orthorhombic MgSiO3 in Imm2 (started as Imm2) was studied in PBEsol, where its B_0 equals 210 GPa. As measured, MgSiO3 (orthorhombic perovskite, Pnma) has a bulk modulus of 254 GPa.

Within PBE, tetragonal LaZnPO in P4/nmm (+1% biaxial strain in the (100) plane) is found to have an effective mass of electrons of 0.26 m₀.

orthorhombic Na2LiS3 in Amm2 (+1% biaxial strain in the (001) plane) was studied in SevenNet-l3i5 (machine-learned potential), where its strain energy per atom equals 0.638 meV atom⁻¹ and its direction-averaged in-plane stress σ_ip (positive for tension) equals 0.476 GPa.

open-framework Si (Si24) in Cmcm was studied in HSE06, where its theoretical band gap E_g equals 1.09 eV. When Si (Cmcm) is measured, the band gap is 1.29 eV (powder, optical absorption edge).

Within PET-OMat-S (machine-learned potential), orthorhombic Hf2GeNbO8 in Amm2 is found to have a cell volume per atom of 11.3 Å^3/atom.

Within MS2, trigonal Ge2V3C3Sn2 in P3m1 (remark: doubtful: it includes the strain energy of another functional's geometry) is found to have a heat of formation of 0.69 eV atom⁻¹.

monoclinic Hf2TiVO8 in P2/m was studied in rSCAN, where its maximum atom-resolved spin moment equals 1.020 Bohr magnetons.

Within PBEsol, orthorhombic NbTi3Si2Ge2 in Pmm2 (+1.6% biaxial strain in the (001) plane) is found to have a DOS within ~0.2 eV of E_F of 0.511 states/eV per atom, a strain energy per atom of 6.945 meV atom⁻¹ and a direction-averaged in-plane stress σ_ip (positive for tension) of 4.618 GPa.

Within PET-OMAD-S (machine-learned potential), beta-GaN (+1.6% uniaxial strain along [001]) is found to have a strain energy per atom of 1.477 meV atom⁻¹ and a σ (uniaxial, tension positive) of 2.689 GPa.

Within PBE+D3(BJ), orthorhombic SrSnO3 in Imma (remark: doubtful: it includes the strain energy of another functional's geometry) is found to have an E − E(Pnma) of 6.65 meV atom⁻¹.

Within PBE, MoP in P-6m2 (remark: without LO-TO splitting) is found to have an ω_max(Γ) of 400 cm⁻¹. Experimentally, it has a highest zone-centre phonon of 409 cm⁻¹ (single crystal, Raman at room temperature).

tetragonal Y6AlC2Pb in P4/mmm (-3% biaxial strain in the (001) plane, other dimensions held) was studied in PBE, where its total DOS at the Fermi energy equals 0.297 states/eV per atom.

Within PET-OMat-S (machine-learned potential), rhombohedral SnPbGe2 in R3m is found to have a Voigt–Reuss–Hill shear modulus of 22.46 GPa, an aggregate Young's modulus Y (VRH) of 56.79 GPa, an elastic stiffness coefficient c11 of 74.87 GPa, an elastic stiffness coefficient c12 of 25.53 GPa, an elastic stiffness coefficient c13 of 20.35 GPa and an elastic stiffness coefficient c33 of 79.37 GPa.

Nb3VCN3 in Pmm2 (+2% uniaxial strain along [010]) was studied in PBE, where its maximum first-shell bond length around niobium equals 2.259 Å and its average lateral strain equals -0.386 %.

Within PBE, CoPdNi2 in C2/m (+2% uniaxial strain along [100]) is found to have a unit cell dimension a of 8.648 Å, a length of lattice vector b of 2.596 Å, a lattice constant c of 4.450 Å, a theoretical density of 9.580 g/cm^3, a ⟨d_NN⟩ of 2.520 Å and a shortest bond length from Co to its first coordination sphere of 2.529 Å.

Within PET-MAD-S 1.6 (machine-learned potential), monoclinic TaVO5 in P2/m (+3% biaxial strain in the (001) plane, other dimensions held) (remark: doubtful: it relaxed to a cell whose proportions differ from the given one's by over 8%) is found to have a strain energy per atom of 6.436 meV atom⁻¹ and a direction-averaged in-plane stress σ_ip (positive for tension) of 2.160 GPa.

Within LDA, trigonal LiTi3S6 in P-3m1 (+3% biaxial strain in the (0001) plane) is found to have a DOS within ~0.2 eV of E_F of 0.462 states/eV per atom.

rhombohedral InF3 in R-3c was studied in PBE (remark: without LO-TO splitting), where its ω_max(Γ) equals 569 cm⁻¹.

BiAlPAs in Pmm2 was studied in PBE, where its lowest zone-center optical phonon frequency (negative if imaginary) equals 61.85 cm⁻¹.

tetragonal SnS2 in I-42d (+2.4% biaxial strain in the (001) plane, other dimensions held) was studied in HSE06@PBE, where its theoretical smallest direct gap equals 2.876 eV. Measurements on unstrained SnS2 (CdI2 type, P-3m1) find a smallest direct gap of 2.88 eV (single crystal, forbidden direct transitions, optical absorption).

Within PBE, rhombohedral NaLiClBr in R3m (-0.75% uniaxial strain along [0001]) is found to have a cell volume per atom of 21.9 Å^3/atom.

Within PBEsol, monoclinic GaIn3O6 in Pm (+3% uniaxial strain along [100], other dimensions held) is found to have a strain energy per atom of 8.176 meV atom⁻¹ and a σ (uniaxial, tension positive) of 7.225 GPa.

Within PBE, cubic SrTiO3 is found to have an effective mass of electrons of 0.58 m₀. Measurements on it find an electron mass of 1.5 mₑ (a cyclotron mass, at a low temperature, by quantum oscillations, on electron-doped single crystals).

Within PBEsol, Sr3O2Te in P-3m1 is found to have a cell volume per atom of 22.2 Å^3/atom.

Within rigid-ion Morse (force field), SrBaZr2O6 in Fm-3m (remark: doubtful) is found to have a ΔE relative to the Amm2 configuration of 1.758 meV atom⁻¹.

cubic KNaSbNbO6 in F-43m (+1.5% biaxial strain in the (110) plane) was studied in PBE (remark: doubtful), where its effective mass of electrons equals 0.34 m₀.

monoclinic AlTaO4 in C2/m (-3% biaxial strain in the (001) plane) was studied in PBEsol, where its maximum first-shell bond length around tantalum equals 2.311 Å and its relative change in the (001) interplanar spacing equals 1.927 %.

monoclinic WMoS2Se2 in Pm (-1% biaxial strain in the (001) plane) was studied in rev-vdW-DF2 (remark: doubtful), where its effective mass of electrons equals 0.50 m₀.

Within PBE+D3(BJ), AlVAs2I2 in Amm2 (+3% uniaxial strain along [100]) is found to have a total magnetic moment per atom of 0.00 μ_B/atom.

monoclinic LaSc5GaN7 in Cm was studied in PBEsol, where its theoretical density equals 5.231 g/cm^3, its ⟨d_NN⟩ equals 2.149 Å, its unit cell dimension a equals 10.62 Å, its length of lattice vector b equals 3.177 Å, its lattice constant c equals 10.11 Å and its angle β between the conventional lattice vectors a and c equals 98.14 degrees.

Within PBEsol, orthorhombic Ti4Hf4CN7 in Amm2 (at 20 GPa) is found to have a DOS within ~0.4 eV of E_F of 0.306 states/eV per atom.

Within PBEsol, Sn2Si3CGe4 in R3m is found to have a unit cell dimension a of 3.907 Å, a lattice constant c of 48.87 Å, a theoretical density of 4.813 g/cm^3 and a ⟨d_NN⟩ of 2.308 Å.